crystal, symmetry, case, theory, remark, top zone-centre optical mode [cm⁻¹], measured
K2ThBr6, P-31m, +1% uniaxial strain along [11-20], r²SCAN+D3(BJ), without LO-TO splitting, 177, -
Ti3Mo, P4/nmm, -, MACE-MPA-0 (machine-learned potential), without LO-TO splitting, 249, -
La6MoO12, R-3, at 2 GPa, PBEsol, without LO-TO splitting, 720, -
Sc3InN4, Pmmm, -, PBEsol, without LO-TO splitting, 597, -
MgCuTeF, P4/nmm, -, HSE06, without LO-TO splitting, 298, -
monoclinic VBiO4, -, -, PBEsol, without LO-TO splitting, 809, "highest zone-centre phonon 826 cm⁻¹ (monoclinic scheelite (clinobisvanite), powder, Raman spectroscopy)"
Mn2CoGa, F-43m, +1.6% biaxial strain in the (111) plane, SevenNet-l3i5 (machine-learned potential), without LO-TO splitting, 223, -
Ag2MgGeTe4, I-42m, on the lattice of K2MgGeTe4, PET-OMAD-S (machine-learned potential), without LO-TO splitting, 227, -
K2TlVSe4, I-42m, -2% uniaxial strain along [001], PBEsol, without LO-TO splitting, 375, -
SrNi, P63/mmc, -, HSE03, without LO-TO splitting, 237, -
B3AlNSb3, R3m, -, PBEsol, without LO-TO splitting, 780, -
Zn2Cd2SSe2Te, Amm2, -, Stillinger-Weber (force field), without LO-TO splitting, 403, -